Calculated properties

DFT-PBEsol run on In4SbAlN6 (P3m1, trigonal) finished: theoretical density = 6.345 g/cm3, average nearest-neighbor distance ⟨d_NN⟩ = 2.097 angstrom, lattice parameter along the a axis = 3.465 angstrom, unit-cell parameter c = 17.42 angstrom, ⟨d_NN⟩ (Sb site, 4-fold coordination) = 2.284 angstrom
DFT-r2SCAN run on HfGe2SiO8 (Pmmm, orthorhombic) finished: theoretical density = 6.745 g/cm3, average nearest-neighbor distance ⟨d_NN⟩ = 1.870 angstrom, lattice parameter along the a axis = 2.911 angstrom, cell length b = 6.365 angstrom, unit-cell parameter c = 6.377 angstrom, ⟨d_NN⟩ (Ge site, 6-fold coordination) = 1.911 angstrom
DFT-PBEsol run on 4H-zinc selenide finished: theoretical density = 5.338 g/cm3, average nearest-neighbor distance ⟨d_NN⟩ = 2.442 angstrom, lattice parameter along the a axis = 3.985 angstrom, unit-cell parameter c = 13.06 angstrom, ⟨d_NN⟩ (Se site, 4-fold coordination) = 2.443 angstrom [lab value: ZnSe (F-43m): density 5.26 g/cm³ (300 K)]
DFT-PBEsol run on AgAl2NbCo8 (P3m1, trigonal) finished: theoretical density = 8.403 g/cm3, average nearest-neighbor distance ⟨d_NN⟩ = 2.423 angstrom, lattice parameter along the a axis = 4.661 angstrom, unit-cell parameter c = 7.627 angstrom, ⟨d_NN⟩ (Ag site, 16-fold coordination) = 2.765 angstrom
DFT-PBEsol run on Sr2ZrSnO6 (Amm2, orthorhombic) finished: theoretical density = 5.794 g/cm3, average nearest-neighbor distance ⟨d_NN⟩ = 2.189 angstrom, lattice parameter along the a axis = 8.155 angstrom, cell length b = 5.813 angstrom, unit-cell parameter c = 5.817 angstrom, ⟨d_NN⟩ (Sn site, 4-fold coordination) = 2.033 angstrom
DFT-PBEsol run on SnAl7 (P4/mmm, tetragonal) finished: theoretical density = 3.624 g/cm3, average nearest-neighbor distance ⟨d_NN⟩ = 2.854 angstrom, lattice parameter along the a axis = 5.966 angstrom, unit-cell parameter c = 3.959 angstrom, ⟨d_NN⟩ (Sn site, 12-fold coordination) = 2.977 angstrom
DFT-PBEsol run on infinite-layer CaFeO2 (P4/mmm, tetragonal) finished: theoretical density = 4.691 g/cm3, average nearest-neighbor distance ⟨d_NN⟩ = 2.034 angstrom, lattice parameter along the a axis = 3.780 angstrom, unit-cell parameter c = 3.169 angstrom, ⟨d_NN⟩ (Fe site, 4-fold coordination) = 1.890 angstrom [lab value: a = 3.891, c = 3.354 Å (diffraction)]
DFT-PBE run on h-scandium nitride finished: theoretical density = 3.624 g/cm3, average nearest-neighbor distance ⟨d_NN⟩ = 2.150 angstrom, lattice parameter along the a axis = 3.724 angstrom, unit-cell parameter c = 4.499 angstrom, ⟨d_NN⟩ (Sc site, 4-fold coordination) = 2.175 angstrom [lab value: ScN (cubic, Fm-3m): density 4.21 g/cm³ (theoretical density)]
DFT-r2SCAN run on ordered In0.75Al0.25Sb (Cm, monoclinic), ordered Cm structure with 38% unlike-atom pairs finished: theoretical density = 5.289 g/cm3, average nearest-neighbor distance ⟨d_NN⟩ = 2.765 angstrom, lattice parameter along the a axis = 29.93 angstrom, cell length b = 4.575 angstrom, unit-cell parameter c = 7.904 angstrom, lattice angle β of the conventional cell = 94.99 °
DFT-PBE run on Y2GaSn2Sb (Amm2, orthorhombic) finished: theoretical density = 6.469 g/cm3, average nearest-neighbor distance ⟨d_NN⟩ = 3.024 angstrom, lattice parameter along the a axis = 6.421 angstrom, cell length b = 4.397 angstrom, unit-cell parameter c = 11.03 angstrom, ⟨d_NN⟩ (Sb site, 9-fold coordination) = 3.269 angstrom
DFT (LDA) run on WReO6 (P4/mmm) finished: theoretical density = 7.222 g/cm3
PBE+D3(BJ) run on indium monosulfide (InS) (R3m, rhombohedral) finished: theoretical density = 4.699 g/cm3, average nearest-neighbor distance ⟨d_NN⟩ = 2.528 angstrom, lattice parameter along the a axis = 3.871 angstrom, unit-cell parameter c = 24.00 angstrom, ⟨d_NN⟩ (S site, 3-fold coordination) = 2.528 angstrom [lab value: InS (Pnnm): density 5.18 g/cm³]
DFT-PBEsol run on Pt2Co2GeSi3 (Pm) finished: theoretical density = 10.22 g/cm3, average nearest-neighbor distance ⟨d_NN⟩ = 2.346 angstrom, lattice parameter along the a axis = 5.290 angstrom, cell length b = 3.447 angstrom, unit-cell parameter c = 5.923 angstrom, lattice angle β of the conventional cell = 90.28 °
DFT-PBEsol run on Lu2ScAlO6 (P4/mmm, tetragonal) finished: theoretical density = 7.807 g/cm3, average nearest-neighbor distance ⟨d_NN⟩ = 2.011 angstrom, lattice parameter along the a axis = 3.825 angstrom, unit-cell parameter c = 7.529 angstrom, ⟨d_NN⟩ (Lu site, 12-fold coordination) = 2.691 angstrom
DFT-PBE run on ZnMn2Te4 (Fd-3m, cubic), -0.8% equibiaxial strain in (110) finished: theoretical density = 6.055 g/cm3, average nearest-neighbor distance ⟨d_NN⟩ = 2.686 angstrom, d_min(Mn–first shell) = 2.760 angstrom, maximum first-shell bond length around manganese = 2.771 angstrom, out-of-plane strain ε_⊥ for the (110) orientation = 0.724 %
PBE+D3(BJ) run on VTeClBr (Imm2, orthorhombic) finished: theoretical density = 4.919 g/cm3, average nearest-neighbor distance ⟨d_NN⟩ = 2.492 angstrom, lattice parameter along the a axis = 3.261 angstrom, cell length b = 5.482 angstrom, unit-cell parameter c = 11.10 angstrom, ⟨d_NN⟩ (Te site, 2-fold coordination) = 2.741 angstrom
DFT-r2SCAN run on Zr2Rh4AlPb (R-3m, rhombohedral) finished: theoretical density = 10.23 g/cm3, average nearest-neighbor distance ⟨d_NN⟩ = 2.646 angstrom, lattice parameter along the a axis = 4.501 angstrom, unit-cell parameter c = 22.99 angstrom, ⟨d_NN⟩ (Pb site, 14-fold coordination) = 3.076 angstrom
DFT-PBEsol run on magnesium (Mg) (Fm-3m, cubic) finished: theoretical density = 1.782 g/cm3, average nearest-neighbor distance ⟨d_NN⟩ = 3.176 angstrom, lattice parameter along the a axis = 4.491 angstrom, minimum distance from Mg to any other atom = 3.176 angstrom [lab value: Mg (HCP, P63/mmc): density 1.74 g/cm³ (298 K)]
DFT-PBEsol run on zinc tantalate (ZnTa2O6) (P42/mnm, tetragonal) finished: theoretical density = 8.434 g/cm3, average nearest-neighbor distance ⟨d_NN⟩ = 1.992 angstrom, lattice parameter along the a axis = 4.743 angstrom, unit-cell parameter c = 9.159 angstrom, ⟨d_NN⟩ (Zn site, 6-fold coordination) = 2.108 angstrom
rev-vdW-DF2 run on Hf2WS3Te3 (Cm, monoclinic) finished: theoretical density = 7.923 g/cm3, average nearest-neighbor distance ⟨d_NN⟩ = 2.595 angstrom, lattice parameter along the a axis = 18.69 angstrom, cell length b = 3.588 angstrom, unit-cell parameter c = 6.374 angstrom, lattice angle β of the conventional cell = 90.34 °
DFT-PBE run on MnMgSe2 (R3m, rhombohedral) (remark: not the ground state) finished: theoretical density = 3.738 g/cm3, average nearest-neighbor distance ⟨d_NN⟩ = 2.558 angstrom, lattice parameter along the a axis = 4.221 angstrom, unit-cell parameter c = 20.49 angstrom, ⟨d_NN⟩ (Mg site, 4-fold coordination) = 2.592 angstrom
DFT-r2SCAN run on tetragonal tungsten(VI) oxide (P4/ncc, tetragonal) finished: theoretical density = 7.111 g/cm3, lattice parameter along the a axis = 5.220 angstrom, unit-cell parameter c = 7.947 angstrom [lab value: a = 5.288, c = 7.863 Å (diffraction); WO3 (P21/c): density 7.16 g/cm³ (crystalline, approximate)]
DFT-PBE run on NaCuClI (R3m, rhombohedral), under 2 GPa pressure finished: theoretical density = 4.020 g/cm3, average nearest-neighbor distance ⟨d_NN⟩ = 2.498 angstrom
PBE+D3(BJ) run on ZrSn4S8Se2 (P3m1, trigonal) finished: theoretical density = 4.723 g/cm3, average nearest-neighbor distance ⟨d_NN⟩ = 2.600 angstrom, lattice parameter along the a axis = 3.695 angstrom, unit-cell parameter c = 29.16 angstrom, ⟨d_NN⟩ (Zr site, 6-fold coordination) = 2.570 angstrom
rev-vdW-DF2 run on TaWTe4 (P-6m2, hexagonal) finished: theoretical density = 9.155 g/cm3, average nearest-neighbor distance ⟨d_NN⟩ = 2.771 angstrom, lattice parameter along the a axis = 3.618 angstrom, unit-cell parameter c = 14.00 angstrom, ⟨d_NN⟩ (Te site, 3-fold coordination) = 2.771 angstrom
DFT-PBE run on Bi2CdS4 (I-42d, tetragonal) finished: theoretical density = 5.772 g/cm3, average nearest-neighbor distance ⟨d_NN⟩ = 2.633 angstrom, lattice parameter along the a axis = 9.575 angstrom, unit-cell parameter c = 8.266 angstrom, ⟨d_NN⟩ (Bi site, 6-fold coordination) = 2.859 angstrom
DFT-PBEsol run on barium carbide (BaC2) (P6/mmm, hexagonal) finished: theoretical density = 7.294 g/cm3, average nearest-neighbor distance ⟨d_NN⟩ = 2.129 angstrom, lattice parameter along the a axis = 2.994 angstrom, unit-cell parameter c = 4.731 angstrom, ⟨d_NN⟩ (C site, 3-fold coordination) = 1.729 angstrom [lab value: BaC2 (tetragonal, I4/mmm): density 3.895 g/cm³ (X-ray)]
DFT-PBE run on CdGeNSb (P3m1, trigonal) finished: theoretical density = 5.812 g/cm3, average nearest-neighbor distance ⟨d_NN⟩ = 2.178 angstrom, lattice parameter along the a axis = 3.969 angstrom, unit-cell parameter c = 6.720 angstrom, Ge-site bond distance averaged over the first neighbor shell = 1.850 angstrom
DFT-PBEsol run on stishovite (silica), under 6 GPa pressure finished: theoretical density = 4.314 g/cm3, average nearest-neighbor distance ⟨d_NN⟩ = 1.759 angstrom, minimum distance from Si to any other atom = 1.759 angstrom [lab value: SiO2 (stishovite, tetragonal, P42/mnm) at ambient pressure: density 4.2874 g/cm³ (X-ray)]
DFT-PBEsol run on hcp Cu (P63/mmc) finished: theoretical density = 9.286 g/cm3, average nearest-neighbor distance ⟨d_NN⟩ = 2.523 angstrom, lattice parameter along the a axis = 2.524 angstrom, unit-cell parameter c = 4.119 angstrom, minimum distance from Cu to any other atom = 2.523 angstrom [lab value: Cu (cubic, Fm-3m): density 8.93 g/cm³ (298 K)]
DFT-r2SCAN run on calcite-type gallium borate finished: theoretical density = 4.982 g/cm3, average nearest-neighbor distance ⟨d_NN⟩ = 1.500 angstrom, lattice parameter along the a axis = 4.572 angstrom, unit-cell parameter c = 14.20 angstrom, ⟨d_NN⟩ (Ga site, 6-fold coordination) = 1.992 angstrom [lab value: a = 4.566, c = 14.176 Å (100 K, diffraction)]
DFT-PBEsol run on zinc telluride (ZnTe), -0.8% equibiaxial strain in (001) finished: theoretical density = 5.776 g/cm3, average nearest-neighbor distance ⟨d_NN⟩ = 2.622 angstrom, d_min(Zn–first shell) = 2.622 angstrom, maximum first-shell bond length around zinc = 2.622 angstrom, out-of-plane strain ε_⊥ for the (001) orientation = 0.896 % [lab value: unstrained ZnTe (F-43m): density 5.7 g/cm³ (300 K)]